DFT results

1. 10-nm-thick Ca-doped Ga20In16N36: VASP (PBE+U) level above the valence edge 0.4694 eV, barrier to electron capture 0.484 eV, log10 of the SRH lifetime -4.09 s, log10 of the internal quantum efficiency at 10 A/cm² 1.91 %
2. Pd1 Tl2 (P-3m1): DFT-r2SCAN net moment 0.00 μB/atom
3. B2 YCu: DFT-PBE energy of formation -0.25 eV/atom; vs experiment: formation enthalpy -39 kJ/mol
4. Cu2 La1 P2 (I4/mmm): DFT-PBEsol net moment 0.00 μB/atom
5. glaserite-type Rb3YV2O8: DFT-r2SCAN volume 17.5 Å³/atom
6. −2%-strained H3CO–Si–Si–NH2 dimer configuration: r2SCAN ΔSCF with a full core hole Si 2p shift of the left atom 0.82 eV, Si 2p shift of the right atom 0.58 eV
7. TiN metal gate on 2.75 nm of HfO2 over 0.4 nm of SiO2 with 2 aluminum atom(s) in the capping plane and with 3 oxygen-plane and 4 contact-plane sites vacant: Tsu-Esaki tunnelling with the PBEsol/HSE06 barrier and PBEsol band mass log10 of the gate leakage -12.7 A/cm²
8. I2 Te1 Th1 (C2/m): r2SCAN+D4 energy of formation -1.42 eV/atom